CuScO2 (P-6m2); PBE; volume 12 Å³ per atom [expt.: CuScO2 (P63/mmc): volume = 12.78 Å³/atom (11 K, diffraction)]
C15 Al$_{2}$Ca (Fd$\bar{3}$m); PET-OMAD-S (machine-learned potential); bulk modulus 54 GPa [expt.: bulk modulus = 47 GPa]
ordered MoS$_{0.5}$SeTe$_{0.5}$ (P3m1); HSE06@PBE; calculated smallest direct gap 1.945 eV
AgAlCo (R3m); EAM (force field) (remark: doubtful: it relaxed to a cell whose proportions differ from the given one's by over 8%; without LO-TO splitting); top optical phonon 273 cm⁻¹
Fe$_{2}$GaMn (I4/mmm), (001) biaxial strain, ε$_{∥}$ = +2.25%, ε$_{⊥}$ = 0; WC; net moment 0.0 μB per atom
CSi (P3m1); PBE; density of states at the Fermi level 0.238 states/eV per atom
FeMg$_{2}$O$_{6}$V (P4/mmm); PBE; density of states within about 0.2 eV of the Fermi level 0.275 states/eV per atom; spin polarisation near the Fermi level -57.67 %; largest spin moment on one atom 2.208 μB
CsMgRbSe$_{2}$ (P$\bar{4}$m2); LDA; elastic constant C13 19.12 GPa; elastic constant C33 45.80 GPa; elastic constant C44 10.98 GPa; Poisson's ratio (Hill average) 0.326; longitudinal speed of sound in a polycrystal 3.237 km/s; transverse speed of sound in a polycrystal 1.643 km/s
In$_{3}$Li$_{5}$O$_{4}$ (C2/m); TPSS; density of states within about 0.4 eV of the Fermi level 0.185 states/eV per atom
Ba$_{2}$I$_{6}$NaTl (P4/mmm); PBEsol; density 3.628 g/cm³; mean distance to the nearest neighbour 3.569 Å; lattice constant a 6.611 Å; lattice constant c 13.23 Å; mean distance from the Ba site to its 6 nearest neighbours 3.308 Å
ordered Sn$_{0.5}$Ge$_{0.5}$S$_{2}$ (P3m1); PBE+D3(BJ); mean electron mass 0.36 electron masses
Sr2Br3I (P-6m2), +2.25% biaxial strain in the (10-10) plane; HSE06@PBE; calculated band gap 4.0 eV
GePb$_{3}$Se$_{3}$Te (Cm); PBE; volume 31 Å³ per atom
Co$_{5}$Gd$_{2}$Mn$_{12}$ (R$\bar{3}$m); PBE+U; largest spin moment on one atom 6.960 μB
ordered Hf$_{0.25}$Zr$_{0.75}$Si (Pmm2); PBE; density of states within about 0.2 eV of the Fermi level 0.417 states/eV per atom
tetragonal Ge$_{3}$Ru$_{2}$, (001) biaxial strain, ε$_{∥}$ = +1.5%, ε$_{⊥}$ = 0; HSE06@PBE; calculated band gap 0.7 eV [expt.: unstrained Ge3Ru2 (high-temperature, P-4c2): band gap = 0.34 eV (thermal gap)]
Mo$_{2}$NbS$_{8}$W (Pmm2), -1% uniaxial strain parallel to [010]; rev-vdW-DF2; density of states within about 0.4 eV of the Fermi level 0.242 states/eV per atom; energy relative to the unstrained cell 0.505 meV/atom; uniaxial stress, positive in tension -0.641 GPa
Cs$_{2}$F$_{3}$Rb (I4/mmm), +2.4% equibiaxial strain in (110); PBE; energy relative to the unstrained cell 3.757 meV/atom; mean in-plane stress, positive in tension 0.860 GPa
HgSr (Pm$\bar{3}$m), in the CaHg lattice; MS2; density of states within about 0.2 eV of the Fermi level 0.569 states/eV per atom; mean Fermi velocity 6.911 10⁵ m/s
Br$_{5}$CdIRb$_{2}$Sn (Pmmm); PBEsol; volume 36 Å³ per atom
Ag$_{4}$CuGe$_{2}$Ni (Pmm2); PW91 (remark: doubtful: it includes the strain energy of another functional's geometry); energy of formation 0.1 eV per atom
Cs2YAgF6 (Fm-3m); WC; hole mass (harmonic mean over directions) 2.268 m_e
AgAuIn$_{8}$ (C222); PBEsol; lowest optical phonon at the zone centre (negative if imaginary) 27.15 cm⁻¹
VSnSSe3 (P3m1); TPSS; net moment 0.2 μB per atom